{"formula": "tetragonal Rh2Zn2Ga", "sg": "P4/mbm", "xc": "r2SCAN meta-GGA", "volume [Å³/atom]": 14.9}
{"formula": "GaBi3", "sg": "Pm-3m", "xc": "r2SCAN+rVV10", "volume [Å³/atom]": 28.6}
{"formula": "monoclinic Y7Fe4C9", "sg": "C2/m", "xc": "r2SCAN meta-GGA", "volume [Å³/atom]": 14.9}
{"formula": "monoclinic V7Se12", "sg": "C2/m", "xc": "r2SCAN+rVV10", "volume [Å³/atom]": 19.7}
{"formula": "orthorhombic EuCrO3", "xc": "r2SCAN+U", "volume [Å³/atom]": 11.2}
{"formula": "orthorhombic AgAuF7", "sg": "Pnma", "xc": "r2SCAN meta-GGA", "volume [Å³/atom]": 15.5}
{"formula": "monoclinic Ti2NiSi2", "sg": "C2/m", "xc": "r2SCAN meta-GGA", "volume [Å³/atom]": 13.8}
{"formula": "orthorhombic Sr2Pt5Ge4", "sg": "Fmmm", "xc": "r2SCAN meta-GGA", "volume [Å³/atom]": 20.1}
{"formula": "monoclinic double perovskite Sr2NiTeO6", "expt.": "volume 12.33 Å³/atom (diffraction)", "xc": "r2SCAN+U", "volume [Å³/atom]": 12.4}
{"formula": "orthorhombic Sr2Pd2Bi", "sg": "Immm", "xc": "r2SCAN+rVV10", "volume [Å³/atom]": 25.7}
{"formula": "monoclinic HoCuW2O8", "sg": "P2/c", "expt.": "volume 12.17 Å³/atom (diffraction)", "xc": "r2SCAN meta-GGA", "volume [Å³/atom]": 12.1}
{"formula": "LaMgZn10", "sg": "Pmmm", "xc": "r2SCAN meta-GGA", "volume [Å³/atom]": 17.0}
{"formula": "monoclinic VPd2Pt3", "sg": "P2_1/m", "xc": "r2SCAN meta-GGA", "volume [Å³/atom]": 14.8}
{"formula": "monoclinic Cs3Ce2PuSe6", "sg": "C2/m", "xc": "r2SCAN+rVV10", "volume [Å³/atom]": 34.5}
{"formula": "orthorhombic Y2Au4Ga5", "sg": "Fmmm", "xc": "r2SCAN meta-GGA", "volume [Å³/atom]": 19.6}
{"formula": "orthorhombic MnSiON", "sg": "Pca2_1", "xc": "r2SCAN meta-GGA", "volume [Å³/atom]": 11.2}
{"formula": "tetragonal K2PdCl4F2", "sg": "I4/mmm", "xc": "r2SCAN meta-GGA", "volume [Å³/atom]": 23.0}
{"formula": "Mn3As", "sg": "I4mm", "xc": "r2SCAN meta-GGA", "volume [Å³/atom]": 14.2}
{"formula": "monoclinic PaNp5S6", "sg": "C2/m", "xc": "r2SCAN meta-GGA", "volume [Å³/atom]": 22.1}
{"formula": "monoclinic BaCaGa", "sg": "C2/m", "xc": "r2SCAN meta-GGA", "volume [Å³/atom]": 36.1}
{"formula": "Ni5In3Sn2", "sg": "Cmcm", "xc": "r2SCAN meta-GGA", "volume [Å³/atom]": 15.9}
{"formula": "trigonal BaTlBi", "sg": "P3m1", "xc": "r2SCAN+rVV10", "volume [Å³/atom]": 37.4}
{"formula": "Ti2Pt2GaSb", "sg": "I-42d", "xc": "r2SCAN meta-GGA", "volume [Å³/atom]": 18.8}
{"formula": "Ca3ScTe4", "sg": "Cmmm", "xc": "r2SCAN+rVV10", "volume [Å³/atom]": 29.8}